Mn3AuN (P-4m2), +1.5% biaxial strain in the (110) plane by MACE-MPA-0 (machine-learned potential) (remark: doubtful) => volume per atom 12.8 A^3/atom
tetragonal La2Pd3CuGa4 (P-4m2) by DFT (r2SCAN) => volume per atom 19.4 A^3/atom
tetragonal Sc5As4Se (I4/m) by DFT (r2SCAN) => average DOS within approximately ±0.2 eV of the Fermi level 0.211 states/eV per atom
Fe3Si2 (R-3m) by SCAN+rVV10 => average DOS within approximately ±0.2 eV of the Fermi level 0.543 states/eV per atom, spin polarisation near the Fermi level -21.68 %, maximum local spin moment 1.903 Bohr magnetons
Cs2KAgF6 (Fm-3m) by DFT (r2SCAN) => E_f -2.32 eV per atom
cubic ZrNi4Sb (F-43m), +1.2% (001) biaxial strain by DFT (r2SCAN) => magnetic moment 0.18 μB per atom
CoAg2AuIn2 (P-4m2), on the lattice of CoPd2AuIn2 by PBEsol+DMFT => maximum long-time d-shell magnetic moment in the paramagnetic phase 0.579 Bohr magnetons, maximum short-time (τ = 0) d-shell moment 1.515 Bohr magnetons, m*/m_band 1.643
trigonal LaBiAl2O6 (P-3m1), cell parameters taken from LaYAl2O6 by evGW0@r2SCAN => calculated bandgap 3.59 eV
rhombohedral CsRbSn2O3 (R-3m), +1.2% shear deformation between [1-100] and [0001] by MS2 => harmonic mean of the directional hole effective masses 0.255 m₀
Mg4ZnSSe4 (P1), -3% uniaxial strain along [001], other dimensions held by hybrid DFT (HSE06) => calculated bandgap 3.53 eV
W2RuPt (P4/mmm) by WC (remark: doubtful) => average DOS within approximately ±0.2 eV of the Fermi level 0.488 states/eV per atom
orthorhombic BaLuAgS3 (Cmcm), -0.5% (001) biaxial strain by DFT (PBEsol) => harmonic mean of the directional hole effective masses 0.514 m₀
La2Sc3Ga2N7 (I4mm) by DFT (r2SCAN) => average DOS within approximately ±0.4 eV of the Fermi level 0.226 states/eV per atom
monoclinic SnSTe (P2/m) by SCAN+rVV10 => E_f -0.23 eV per atom
orthorhombic Co3Ni7 (Amm2) by EAM (force field) => volume per atom 11.6 A^3/atom
monoclinic C2N4O4Se3 (C2/c) by HSE06+D3(BJ) => electron band mass 2.01 m₀
cubic CrCu3 (Pm-3m) by DFT (PBEsol) (remark: not the ground state) => bulk modulus B0 145 GPa
Np (Im-3m) by LAK => average DOS within approximately ±0.2 eV of the Fermi level 3.363 states/eV per atom, ⟨vF⟩ 2.907 10⁵ m/s
orthorhombic C3H3BrO2 (Cmc2_1), pressure: 3 GPa by HSE06+D3 => calculated bandgap 3.95 eV
cubic NbCo4Pt (F-43m) by DFT (r2SCAN) => calculated bandgap 0.00 eV
tetragonal ordered BaZr0.5Ti0.5N2 (P4mm) by DFT (PBEsol) => elastic stiffness constant C33 128.8 GPa, elastic stiffness constant C44 36.05 GPa, VRH Poisson's ratio 0.319, aggregate compressional wave velocity VP 5.416 km s⁻¹, isotropic aggregate VS 2.794 km s⁻¹, ΘD (elastic) 364.1 K
PbMoF6 (P312), -1.5% uniaxial strain along [0001] by DFT (LDA) => magnetic moment 0.25 μB per atom
monoclinic C6H6IN (P2_1/m) by r2SCAN+D3(BJ) => E_f -0.06 eV per atom
V4W (R-3m), at 1.5 GPa by DFT (r2SCAN) => cell length a 4.269 Å, lattice constant c 13.05 Å, crystal density 9.374 g/cm³, mean nearest-neighbour distance 2.584 Å, minimum first-shell distance around V 2.581 Å, first-shell V bond distance (max.) 3.034 Å
hexagonal NbS2 (P-6m2) by r2SCAN+D3(BJ) => volume per atom 20.9 A^3/atom
rhombohedral Ti6AgSe8 (R-3) by SevenNet-l3i5 (machine-learned potential) (remark: without LO-TO splitting) => highest Γ-point phonon frequency 267 cm-1
cubic CrCo3S4 (P-43m) by DFT (PBEsol) => aggregate compressional wave velocity VP 4.606 km s⁻¹, isotropic aggregate VS 1.962 km s⁻¹, ΘD (elastic) 262.1 K
orthorhombic Ga2BiSbO8 (Immm) by DFT (r2SCAN) => volume per atom 11.3 A^3/atom
IrSi (P21/c), +1.2% biaxial strain in the (001) plane by PET-OMat-S (machine-learned potential) => volume per atom 14.3 A^3/atom [expt.: unstrained IrSi (Pnma): volume 13.99 Å³/atom (diffraction)]
hexagonal Ne (P6_3/mmc) by r2SCAN+D3(BJ) (remark: doubtful: two programs disagree under rVV10) => harmonic mean of the directional hole effective masses 5.919 m₀
cubic Hf3N4 (I-43d), -2.4% uniaxial strain along [111] by DFT (r2SCAN) => electron band mass 0.42 m₀
orthorhombic Ru3Ir4Co (Amm2), uniaxial strain ε = +3% along [100] by DFT (LDA) => average DOS within approximately ±0.2 eV of the Fermi level 1.135 states/eV per atom